First-principles data

formula	symmetry	case	method	remark	result	expt.
Ga₂YLaO₆	P4/mmm, No. 123	under 4 GPa	PBE0@PBE	-	computed minimum direct energy gap 6.052 eV	-
PdPtCoMn	Pmm2, No. 25	-1.5% strain along [100], no Poisson relaxation	PET-OMat-S (machine-learned potential)	-	total energy per atom referenced to zero strain 2.743 meV per atom; axial stress under uniaxial loading (tensile positive) -4.166 GPa	-
Zn₂Mg₃O₅	C2/m, No. 12	biaxially strained by +1.6% in the (001) plane	PBE	-	longest Mg bond length in the first coordination shell 2.171 Å; out-of-plane strain ε_⊥ for the (001) orientation -1.181 %	-
SrBi2Ta2O9	I4/mmm	at 6 GPa	r2SCAN	-	computed minimum direct energy gap 3.025 eV	SrBi2Ta2O9 (Cmc21) at ambient pressure: band gap 3.94 eV (photoconductivity)
otavite (CdCO3)	R-3c	-	PBEsol	-	lowest q = 0 optical phonon frequency ν_opt (minus sign if imaginary) 89.11 1/cm; mean electronic dielectric constant ε_∞ 3.387; directionally averaged long-wavelength refractive index 1.840; refractive index difference n_e − n_o -0.256	refractive index 1.83 (at 589 nm, in the basal plane, tabulated mineral optical data)
GaAl2B3N6	P3m1	-	WC	-	computed minimum direct energy gap 3.659 eV	-
ZnSrBaAs₂	P3m1, No. 156	-	WC	doubtful	near-Fermi-level density of states (DOS, window half-width ≈ 0.2 eV) 0.180 states/eV per atom	-
FeMnV₃Ge₃	P-31m, No. 162	-	PBE	-	maximum local spin moment 2.080 Bohr magnetons	-
tetragonal barium metatitanate	-	+1.2% strain applied along the [001] axis	PBE	-	lowest q = 0 optical phonon frequency ν_opt (minus sign if imaginary) -110.6 1/cm	-
SnOS	P3m1, No. 156	-	rev-vdW-DF2	-	formation energy from the elements -0.9 eV atom⁻¹	-
CaHF	F-43m	-	LAK	-	formation energy from the elements -2.5 eV atom⁻¹	-
Cd3ZnSe4	Cm	-	MACE-MPA-0 (machine-learned potential)	-	cell volume per atom 28 Å3/atom	-
BiSb₃Se₂Te₄	R3m, No. 160	biaxially strained by +2% in the (0001) plane	PBE+D3(BJ)	-	total energy per atom referenced to zero strain 5.353 meV per atom; mean in-plane stress (negative in compression) 1.397 GPa	-
TiZrSr₂O₆	I4/m, No. 87	biaxially strained by -3% in the (110) plane	PBE	doubtful: the result may have an error that comes from the set-up or the analysis	electron effective mass 0.75 m0	-
RuZrSr₂O₆	I4/m, No. 87	-2.4% biaxial strain in (100), no Poisson relaxation	PBE	-	nearest-neighbor distance averaged over all atoms 2.094 Å; minimum first-shell distance around Zr 2.032 Å; longest Zr bond length in the first coordination shell 2.066 Å	-
beta-indium(II) selenide	-	-	PBE+D3(BJ)	-	computed minimum direct energy gap 0.398 eV	band gap 1.34 eV (as the energy of the lowest free exciton, at 17 K, by optical absorption, on a single crystal)
Sn₂InCuO₆	Pmm2, No. 25	-	PBEsol	-	cell volume per atom 14 Å3/atom	-
Cu₃AgO₂	Cmce, No. 64	biaxially strained by -2% in the (001) plane	r2SCAN	-	longest O bond length in the first coordination shell 1.824 Å; out-of-plane strain ε_⊥ for the (001) orientation 3.490 %	-
Fe₂Mn₂N	Pmma, No. 51	+1.5% strain applied along the [010] axis	PBEsol	doubtful	magnetic moment 0.8 μ_B/atom	-
Hf2Sn2S7Se	Cm	-1% biaxial strain in the (001) plane	PBEsol	-	longest Se bond length in the first coordination shell 2.703 Å; out-of-plane strain ε_⊥ for the (001) orientation 0.432 %	-
NiLiSeTe	R3m, No. 160	under 12 GPa	PBEsol	doubtful	cell parameter along the c axis 16.89 Å	-
rhodochrosite (manganous carbonate)	-	AFM, alternating (0001) planes	PBEsol+U	doubtful: it includes the strain energy of another functional's geometry	E − E_FM (FM-initialized reference) -22.65 meV per Mn atom	-
AuPd	R-3m, No. 166	+1.2% strain applied along the [1-100] axis	EAM (force field)	-	total energy per atom referenced to zero strain 0.692 meV per atom; axial stress under uniaxial loading (tensile positive) 1.160 GPa	-
TiRuSnLaO₆	F-43m, No. 216	-	PBE	-	computed bandgap energy 0.0 eV	-